With PET-OMat-S (machine-learned potential), we obtain for the (100) face of θ-aluminium oxide (5.8 Å film) a surface energy of 0.6 J/m2. Experiment gives Al2O3 (phase not stated) a mean surface energy of 0.905 J/m² (polycrystal).

Calculations on the (010) face of InAlO3 in Cc (12.1 Å film) with RPBE yield an ionization energy of 6.4 eV.

Calculations on the (001) face of TiSi2-type titanium digermanide (10.9 Å film) with PBEsol yield a work function of 4.1 eV.

With PBEsol, we obtain for the (010) face of monoclinic strontium zinc tungstate (8.4 Å film) a surface energy of 1.1 J/m2.

Calculations on the point defect Sb_{S} (12-fold site) in PbCl2-type thorium(IV) sulfide in Pnma (1 in 16) with r2SCAN yield a computed widest gap near the Fermi level of 0.586 eV and a computed gap between filled and empty levels of 0.000 eV.

Calculations on the point defect V_{Sn}^× (next to 4 Ge) in SnGeSi in P3m1 (24-atom cell) with r2SCAN yield a mean outward shift of the defect site's first shell of neighbours of -0.305 Å and a largest shift of a host atom of 0.503 Å.

Calculations on ordered Zr0.5Ti0.5N in R-3m with PBEsol yield a lattice constant a of 3.103 Å and a lattice constant c of 30.35 Å.

Calculations on the (110) surface of rutile GeO2 in P42/mnm (6.3 Å film) with PBE yield an electron affinity of 6.0 eV.

With MACE-MPA-0 (machine-learned potential), we obtain for beta-gallia a volume of 11 Å³/atom. Experiment gives Ga2O3 (C2/m) a volume of 10.44 Å³/atom (273 K, diffraction).

Calculations on the (010) face of La2GaAl2As in Imm2 (8.7 Å film) with PBE yield a work function of 3.1 eV.

With PBEsol, we obtain for the point defect Ge_{Ga} (next to 1 Ga, 1 S and 2 Te) in a sheet of Ga4Te2SeS (12.5% Ge) a work function of 4.0 eV.

With PET-OMAD-S (machine-learned potential), we obtain for B20 cobalt monogermanide a volume of 12 Å³/atom.